Simulation summary

formula	symmetry	functional	result	measured
rhombohedral ordered Mg$_{0.5}$Cd$_{0.5}$O	R-3m, #166	Boltzmann equation in r2SCAN	proportion of κ$_{L}$ due to wave-like phonon tunnelling at 300 K (Boltzmann equation, r2SCAN) 3.80 %; anisotropy factor κ$_{lat}$(max)/κ$_{lat}$(min) at T = 300 K from the BTE with the r2SCAN meta-GGA 1.12; lowest directional κ$_{L}$ at 300 K (r2SCAN, phonon BTE) 8.11 W/(m·K); ⟨Γ/ω⟩ (phonon BTE, r2SCAN, 300 K) 2.54 %; directionally averaged lattice thermal conductivity κ$_{L}$ at 300 K from the r2SCAN phonon BTE 8.74 W/(m·K)	-
AgZn2GaS4	I-42m	Boltzmann equation in r2SCAN+rVV10	proportion of κ$_{L}$ due to wave-like phonon tunnelling at 300 K (Boltzmann equation, r2SCAN) 2.92 %; anisotropy factor κ$_{lat}$(max)/κ$_{lat}$(min) at T = 300 K from the BTE with the r2SCAN meta-GGA 1.17; lowest directional κ$_{L}$ at 300 K (r2SCAN, phonon BTE) 4.09 W/(m·K); ⟨Γ/ω⟩ (phonon BTE, r2SCAN, 300 K) 1.54 %; directionally averaged lattice thermal conductivity κ$_{L}$ at 300 K from the r2SCAN phonon BTE 4.55 W/(m·K)	-
sphalerite zinc telluride	-	Boltzmann equation in r2SCAN	proportion of κ$_{L}$ due to wave-like phonon tunnelling at 300 K (Boltzmann equation, r2SCAN) 0.66 %; anisotropy factor κ$_{lat}$(max)/κ$_{lat}$(min) at T = 300 K from the BTE with the r2SCAN meta-GGA 1.00; lowest directional κ$_{L}$ at 300 K (r2SCAN, phonon BTE) 19.07 W/(m·K); ⟨Γ/ω⟩ (phonon BTE, r2SCAN, 300 K) 1.01 %; κ$_{l}$,avg at T = 300 K (r²SCAN) 19.1 W/(m·K)	thermal conductivity = 18 W/(m K) (300 K)
orthorhombic lutetium uranium oxide Lu$_{2}$UO$_{6}$	Immm, #71	Boltzmann equation in r2SCAN	proportion of κ$_{L}$ due to wave-like phonon tunnelling at 300 K (Boltzmann equation, r2SCAN) 9.02 %; anisotropy factor κ$_{lat}$(max)/κ$_{lat}$(min) at T = 300 K from the BTE with the r2SCAN meta-GGA 1.04; lowest directional κ$_{L}$ at 300 K (r2SCAN, phonon BTE) 8.13 W/(m·K); ⟨Γ/ω⟩ (phonon BTE, r2SCAN, 300 K) 3.14 %; directionally averaged lattice thermal conductivity κ$_{L}$ at 300 K from the r2SCAN phonon BTE 8.25 W/(m·K)	-
MgTa2O6	P42/mnm	Boltzmann equation in r2SCAN	proportion of κ$_{L}$ due to wave-like phonon tunnelling at 300 K (Boltzmann equation, r2SCAN) 8.10 %; anisotropy factor κ$_{lat}$(max)/κ$_{lat}$(min) at T = 300 K from the BTE with the r2SCAN meta-GGA 1.13; κ$_{lat}$ along the lowest-conductivity axis (T = 300 K, r²SCAN) 6.26 W/(m·K); ⟨Γ/ω⟩ (phonon BTE, r2SCAN, 300 K) 3.10 %; directionally averaged lattice thermal conductivity κ$_{L}$ at 300 K from the r2SCAN phonon BTE 6.78 W/(m·K)	-
Ca4Ti3O10	Pbca	Boltzmann equation in r2SCAN	proportion of κ$_{L}$ due to wave-like phonon tunnelling at 300 K (Boltzmann equation, r2SCAN) 53.21 %; mode-averaged phonon linewidth normalized by frequency at 300 K with the r2SCAN meta-GGA 4.7 %	-
α-quartz silica	P3$_{2}$21, #154	Boltzmann equation in r2SCAN+rVV10	proportion of κ$_{L}$ due to wave-like phonon tunnelling at 300 K (Boltzmann equation, r2SCAN) 4.05 %; anisotropy factor κ$_{lat}$(max)/κ$_{lat}$(min) at T = 300 K from the BTE with the r2SCAN meta-GGA 2.08; lowest directional κ$_{L}$ at 300 K (r2SCAN, phonon BTE) 5.85 W/(m·K); ⟨Γ/ω⟩ (phonon BTE, r2SCAN, 300 K) 1.52 %; directionally averaged lattice thermal conductivity κ$_{L}$ at 300 K from the r2SCAN phonon BTE 7.96 W/(m·K); orientationally averaged lattice contribution to the thermal conductivity for a crystallite size of 20 nm at 300 K (vdW-corrected r2SCAN) 4.46 W/(m·K)	thermal conductivity = 7.6 W/(m K) (low-quartz, 298 K, average over crystal directions)
orthorhombic Zn$_{4}$CdSe$_{4}$S	Imm2, #44	Boltzmann equation in r2SCAN	proportion of κ$_{L}$ due to wave-like phonon tunnelling at 300 K (Boltzmann equation, r2SCAN) 1.91 %; anisotropy factor κ$_{lat}$(max)/κ$_{lat}$(min) at T = 300 K from the BTE with the r2SCAN meta-GGA 1.35; lowest directional κ$_{L}$ at 300 K (r2SCAN, phonon BTE) 8.19 W/(m·K); ⟨Γ/ω⟩ (phonon BTE, r2SCAN, 300 K) 1.17 %; κ$_{l}$,avg at T = 300 K (r²SCAN) 9.5 W/(m·K)	-
telluronevskite (Bi3TeSe2)	P-3m1	Boltzmann equation in r2SCAN+rVV10	proportion of κ$_{L}$ due to wave-like phonon tunnelling at 300 K (Boltzmann equation, r2SCAN) 9.61 %; mode-averaged phonon linewidth normalized by frequency at 300 K with the r2SCAN meta-GGA 3.3 %	-
orthorhombic cadmium beryllium oxide Cd$_{3}$BeO$_{4}$	Pmn2$_{1}$, #31	Boltzmann equation in r2SCAN	proportion of κ$_{L}$ due to wave-like phonon tunnelling at 300 K (Boltzmann equation, r2SCAN) 4.84 %; r2SCAN anisotropy ratio (max/min) of the lattice thermal conductivity κ$_{L}$ at 300 K 1.48; κ$_{lat}$ along the lowest-conductivity axis (T = 300 K, r²SCAN) 3.84 W/(m·K); mode-averaged phonon linewidth normalized by frequency at 300 K with the r2SCAN meta-GGA 1.9 %; directionally averaged lattice thermal conductivity κ$_{L}$ at 300 K from the r2SCAN phonon BTE 4.79 W/(m·K)	-
tetragonal ordered Mg$_{0.5}$Zn$_{0.5}$O	I-42d, #122	Boltzmann equation in r2SCAN	proportion of κ$_{L}$ due to wave-like phonon tunnelling at 300 K (Boltzmann equation, r2SCAN) 1.00 %; anisotropy factor κ$_{lat}$(max)/κ$_{lat}$(min) at T = 300 K from the BTE with the r2SCAN meta-GGA 1.06; lowest directional κ$_{L}$ at 300 K (r2SCAN, phonon BTE) 28.84 W/(m·K); ⟨Γ/ω⟩ (phonon BTE, r2SCAN, 300 K) 0.80 %; κ$_{l}$,avg at T = 300 K (r²SCAN) 29.4 W/(m·K)	-
RbSb	P212121	Boltzmann equation in r2SCAN	proportion of κ$_{L}$ due to wave-like phonon tunnelling at 300 K (Boltzmann equation, r2SCAN) 27.31 %; anisotropy factor κ$_{lat}$(max)/κ$_{lat}$(min) at T = 300 K from the BTE with the r2SCAN meta-GGA 1.99; lowest directional κ$_{L}$ at 300 K (r2SCAN, phonon BTE) 0.23 W/(m·K); ⟨Γ/ω⟩ (phonon BTE, r2SCAN, 300 K) 4.54 %; directionally averaged lattice thermal conductivity κ$_{L}$ at 300 K from the r2SCAN phonon BTE 0.32 W/(m·K)	-